{"compound": "Al4Ni2Mn", "space_group": "#166", "method": "BEEF-vdW", "net magnetization [μ_B/atom]": 0.26}
{"compound": "Ba2OsP2", "space_group": "I4/mmm", "system": "at 3 GPa", "method": "PBEsol", "calculated VBM–CBM gap [eV]": 0.00}
{"compound": "NiPd2Fe", "space_group": "#10", "system": "under an applied pressure of 8 GPa", "method": "vdW-DF-C09", "density of electronic states g(E) within roughly 0.2 eV on either side of the Fermi level [states/eV per atom]": 0.959, "Fermi velocity averaged over the Fermi surface [10⁵ m/s]": 3.039, "spin polarization near EF [%]": -69.90, "maximum spin magnetic moment on a single atom [μ_B]": 2.938}
{"compound": "Rh2NpGe2", "space_group": "#139", "system": "uniaxially strained by +1.5% along [001]", "method": "LDA", "net magnetization [μ_B/atom]": 0.81}
{"compound": "3R-tantalum disulphide", "space_group": "#160", "method": "LDA", "V/N [Å³ per atom]": 18.1, "expt.": "TaS2 (Fmm2): volume = 35.06 Å³/atom (diffraction)"}
{"compound": "NbGe2O6", "space_group": "P-31m", "method": "TPSS", "remark": "doubtful: it includes the strain energy of another functional's geometry", "E_f [eV/atom]": -1.86}
{"compound": "In2TeSe", "space_group": "Ima2", "method": "PBEsol", "E_f [eV/atom]": -0.32}
{"compound": "Cs6BiSbSe6", "space_group": "R3m", "method": "PBEsol", "optical constant k at λ = 193 nm": 1.505}